Simulation summary

We ran rev-vdW-DF2 on ordered TiSe₁.₅Te₀.₅ (P6̄m2) and found that its average volume per atom is 23 Å3/atom.

When Ge₃Si₆C (Imm2) (on the lattice of Sn3Si6C) is calculated with r2SCAN, the nearest-neighbor distance averaged over all atoms is 2.387 Å and the Ge-site bond length averaged over the 4 nearest neighbours is 2.446 Å.

We ran r2SCAN on HfTiGe2O8 (I-4) (+0.8% biaxial strain in the (001) plane) and found that its median optical transition energy is 7.824 eV, its energy difference ΔE with respect to the unstrained lattice is 1.840 meV atom⁻¹ and its mean biaxial stress (tension positive) is 4.042 GPa.

When In₇P₄As₃ (R3m) (R3m order with 29% unlike pairs) is calculated with r²SCAN+rVV10, the CBM effective mass is 0.04 mₑ.

We ran r2SCAN on zinc molybdate (ZnMoO₄) (P2/c) and found that its average volume per atom is 11 Å3/atom. In experiments on ZnMoO4 (P-1), the volume is 14.27 Å³/atom (diffraction).

We ran PET-OMAD-S (machine-learned potential) on Ag₂TlRbTe₂ (P3̄m1) (P-3m1 order with 62% unlike pairs) and found that its average volume per atom is 31 Å3/atom.

We ran MACE-MPA-0 (machine-learned potential) on Zr2WSi2 (P4/mbm) and found that its average volume per atom is 17 Å3/atom.

When ordered SnSi₀.₅Ge₂.₅C (Cm) (+1% biaxial strain in the (001) plane) is calculated with PBEsol, the density of states N(E) averaged over approximately E_F ± 0.2 eV is 0.079 states/eV per atom, the energy difference ΔE with respect to the unstrained lattice is 1.546 meV atom⁻¹ and the mean biaxial stress (tension positive) is 1.444 GPa.